{"compound": "Zr3Mn8Si", "space_group": "P3m1", "system": "-2.4% uniaxial strain along [0001]", "method": "PBEsol", "calculated band gap [eV]": 0.00}
{"compound": "AlGa3PAs3", "space_group": "Pm, monoclinic", "method": "MS2", "calculated band gap [eV]": 1.49}
{"compound": "LiBS2", "space_group": "P3m1", "method": "GW (G0W0 from PBE)", "remark": "doubtful: the k-points may have missed a band edge, or a crossing of bands", "calculated band gap [eV]": 1.94}
{"compound": "SrBa3O2Cl4", "space_group": "Cm, monoclinic", "method": "r2SCAN", "calculated band gap [eV]": 3.87}
{"compound": "Al4GaP3As2", "space_group": "Imm2, orthorhombic", "system": "+2% biaxial strain in the (001) plane", "method": "PBE0@PBE", "calculated band gap [eV]": 2.63}
{"compound": "hexagonal GaP", "lab value": "GaP (wurtzite, P63mc): band gap 2.13 eV (nanostructure, 4 K)", "method": "HSE03", "calculated band gap [eV]": 1.91}
{"compound": "SrEu intermetallic", "space_group": "Cmmm, orthorhombic", "method": "PBE", "calculated band gap [eV]": 0.00}
{"compound": "niobium tantalum silicide (NbTa3Si4)", "space_group": "Pmmm, orthorhombic", "method": "r2SCAN", "calculated band gap [eV]": 0.00}